compound & symmetry & case & method & remark & result & lab value \\
\hline
ScInAl2As4 & No. 156 & -1.5% biaxial strain in the (0001) plane & DFT-LDA & - & hole mass (harmonic mean over directions) 0.287 m_e; energy relative to the unstrained cell 4.200 meV/atom; mean in-plane stress, positive in tension -1.803 GPa & - \\
Cu$_{5}$Mo & #167 & - & DFT-LDA & - & lattice constant a 4.412 Å; lattice constant c 25.24 Å; density 9.684 g/cm³; mean distance to the nearest neighbour 2.516 Å; shortest distance from Cu to its first shell of neighbours 2.488 Å; longest distance from Cu to its first shell of neighbours 2.581 Å & - \\
β-Cu2HgI4 & I-42m & -2.4% uniaxial strain along [110] & PET-MAD-S 1.6+D3(BJ) (machine-learned potential) & - & energy relative to the unstrained cell 2.012 meV/atom; uniaxial stress, positive in tension -0.845 GPa & - \\
AlCuTa$_{2}$ & #47 & - & DFT-LDA & doubtful: it includes the strain energy of another functional's geometry & energy of formation -0.05 eV per atom & - \\
delta-MoN & P63mc & -1.5% uniaxial strain along [0001] & PET-OMAD-S (machine-learned potential) & - & volume 9.8 Å³ per atom & unstrained MoN (P63mc): volume 10.01 Å³/atom (diffraction) \\
Al$_{3}$PAs$_{2}$ & #156 & - & GGA-PBE & - & hole mass (harmonic mean over directions) 0.267 m_e; shear modulus (Hill average) 42.15 GPa; Young's modulus (Hill average) 105.8 GPa; elastic constant C11 136.1 GPa; elastic constant C12 44.32 GPa & - \\
TmAgGe & P-62m & -4.5% biaxial strain in the (0001) plane, other dimensions held & DFT-LDA & - & density of states within about 0.2 eV of the Fermi level 3.767 states/eV per atom; spin polarisation near the Fermi level -88.25 %; largest spin moment on one atom 1.377 μB; energy relative to the unstrained cell 55.77 meV/atom; mean in-plane stress, positive in tension -11.64 GPa & unstrained TmAgGe (hexagonal distorted kagome, P-62m): ordered moment 6.3 μB (single crystal, for Tm, 2 K, single-crystal neutron diffraction refinement) \\
trirutile WCr$_{2}$O$_{6}$ & - & ferromagnetic (100) planes stacked antiferromagnetically & GGA-PBEsol & - & density 6.973 g/cm³; mean distance to the nearest neighbour 1.930 Å & WCr2O6 (P42/mnm): density 6680 kg/m³, or 6.68 g/cm³ \\
WSe$_{3}$ (tungsten triselenide) & #130 & (001) plane strained biaxially by -1% & r2SCAN+D3(BJ) & - & volume 28.3 Å³ per atom & - \\
TiHf$_{2}$ZrSi$_{4}$ & #25 & - & GGA-PBE & - & volume 17.2 Å³ per atom & - \\
Pd$_{2}$BaPAs & #123 & - & TPSS & - & calculated band gap 0.00 eV & - \\
ZnNa$_{6}$Sb$_{2}$ & #12 & - & GGA-PBEsol & - & density of states within about 0.2 eV of the Fermi level 0.258 states/eV per atom & - \\
SrCaO2 & R-3m & - & DFT-LDA & - & mean electron mass 0.51 electron masses & - \\
ZrMoSe$_{4}$ & #187 & (0001) plane strained biaxially by -2% & DFT-LDA & - & calculated band gap 0.00 eV & - \\
Ta$_{2}$O$_{5}$ (tantalum pentoxide) & #25 & (001) plane strained biaxially by +3% & HSE06@PBE & - & calculated band gap 3.64 eV & unstrained Ta2O5 (phase not stated): band gap 4.2 eV (300 K) \\
MnNiC2O6 & No. 148 & on the lattice of CoNiC2O6 & vdW-DF-cx & - & calculated band gap 0.92 eV & - \\
Hg$_{3}$Cd$_{2}$S$_{3}$Se$_{2}$ & #160 & - & PET-OMAD-S (machine-learned potential) & - & lowest optical phonon at the zone centre (negative if imaginary) 16.47 cm⁻¹ & - \\
Ag (silver) & #229 & - & r²SCAN & - & density of states within about 0.2 eV of the Fermi level 0.270 states/eV per atom; mean Fermi velocity 14.45 10⁵ m/s; elastic constant C11 94.90 GPa; elastic constant C12 104.1 GPa; elastic constant C44 56.20 GPa & - \\
RbO4I & F-43m & at 6 GPa & GGA-PBEsol & - & calculated band gap 1.55 eV & - \\
Al$_{2}$Co & #164 & - & EAM (force field) & doubtful: it relaxed to a cell whose proportions differ from the given one's by over 8% & shear modulus (Hill average) 43.68 GPa; Young's modulus (Hill average) 113.4 GPa; elastic constant C11 156.1 GPa; elastic constant C12 64.94 GPa; elastic constant C13 57.63 GPa; elastic constant C33 168.8 GPa & - \\
L10 IrNb & - & - & GGA-PBEsol & - & density of states within about 0.2 eV of the Fermi level 0.807 states/eV per atom; mean Fermi velocity 6.231 10⁵ m/s; Drude plasma energy (mean over directions) 7.934 eV; Drude plasma energy (in the basal plane) 7.981 eV; Drude plasma energy (along c) 7.840 eV; resistivity times mean free path, ρλ (mean over directions) 5.730 10⁻¹⁶ Ω m² & - \\
MoTiGe$_{2}$Si$_{2}$ & #5 & (100) plane strained biaxially by -1.2% & GGA-PBEsol & - & density of states within about 0.2 eV of the Fermi level 0.462 states/eV per atom; energy relative to the unstrained cell 4.944 meV/atom; mean in-plane stress, positive in tension -4.394 GPa & - \\
ordered Ga$_{0.875}$Al$_{0.125}$N & #8 & - & GFN1-xTB (tight binding) & - & volume 12.9 Å³ per atom & - \\
galena (lead sulfide) & - & -1.5% strain applied along the [001] axis & GGA-PBEsol & - & lowest optical phonon at the zone centre (negative if imaginary) 69.76 cm⁻¹ & - \\